Calculated properties

CuPtMg4 in I422, #97; optB86b-vdW; theoretical electronic band gap 0.0 eV
germanium(IV) oxide in I-42d, #122, point defect He_i^{×}, calculated in a cell of 24 atoms; HSE06@PBE; theoretical largest energy gap near the Fermi level 5.819 eV; theoretical occupied-unoccupied gap 5.819 eV; vs measured: undoped GeO2 (rutile, P42/mnm): band gap = 4.68 eV (10 K, optical absorption)